{"compound": "benitoite (BaTiSi3O9)", "method": "DFT-r2SCAN", "cell volume per atom [Å3/atom]": 13.4, "observed": "volume 13.31 Å³/atom (diffraction)"}
{"compound": "sillenite-type Bi12GeO20", "method": "DFT-PBEsol", "cell volume per atom [Å3/atom]": 15.7, "observed": "volume 15.82 Å³/atom (diffraction)"}
{"compound": "beryl (Be3Al2Si6O18)", "system": "on the r2SCAN+D4 structure", "method": "DFT-r2SCAN", "ε_inf": 2.42}
{"compound": "L21 Pd2HfAl", "method": "OFR2", "unit cell dimension a [Å]": 6.353, "observed": "a = 6.367 Å (295 K, powder X-ray diffraction)"}
{"compound": "L12 TmIn3", "method": "revPBE+D3", "cell volume per atom [Å3/atom]": 23.4, "observed": "volume 23.53 Å³/atom (diffraction)"}
{"compound": "hexagonal Pd2Si", "space_group": "P-62m", "method": "BLYP", "ΔEf [eV atom⁻¹]": -0.50, "observed": "formation enthalpy -240 kJ/mol (298 K)"}
{"compound": "double perovskite Cs2TlAgBr6", "method": "optB88-vdW", "unit cell dimension a [Å]": 11.166, "observed": "a = 11.08 Å"}
{"compound": "orthorhombic LiGaSe2", "method": "MS2", "unit cell dimension a [Å]": 6.874, "lattice parameter b [Å]": 8.234, "c [Å]": 6.576, "observed": "a = 6.832, b = 8.237, c = 6.535 Å (diffraction, on the paper's own axes)"}
{"compound": "orthoferrite SmFeO3", "space_group": "Pnma", "method": "optB86b-vdW", "remark": "4f levels left out", "calculated E_gap [eV]": 0.53, "observed": "optical gap 2.06 eV"}
{"compound": "cubic AlAs", "method": "DFT (LDA)", "ε_inf": 9.44, "observed": "electronic permittivity 8.16 (zincblende)"}
{"compound": "rhombohedral AgBiP2Se6", "space_group": "R-3", "system": "on the r2SCAN+rVV10 structure", "method": "QSGW", "calculated E_gap [eV]": 2.49, "observed": "band gap 1.44 eV (single crystal, optical transmission)"}
{"compound": "BeAlSiO4(OH)", "space_group": "P21/c", "method": "BLYP", "ΔEf [eV atom⁻¹]": -2.67, "observed": "formation enthalpy -2533 kJ/mol, or -2.9169 eV/atom (euclase, 298 K)"}
{"compound": "hexagonal W5B21", "space_group": "P63/m", "method": "vdW-DF3-opt2", "incompressibility [GPa]": 287}
{"compound": "M-type hexaferrite BaFe12O19", "method": "DFT-r2SCAN", "remark": "the highest of several in any direction; with HSE06's ε∞", "LO phonon frequency at Γ [cm^-1]": 723}
{"compound": "monoclinic K2WO4", "space_group": "C2/m", "method": "r2SCAN+rVV10", "ΔEf [eV atom⁻¹]": -2.39, "observed": "formation enthalpy -1510.3 kJ/mol"}
{"compound": "monoclinic SbTeI", "space_group": "C2/m", "method": "vdW-DF2", "ΔEf [eV atom⁻¹]": -0.23, "observed": "formation enthalpy -55.9 kJ/mol (at 298 K, by electromotive force measurements)"}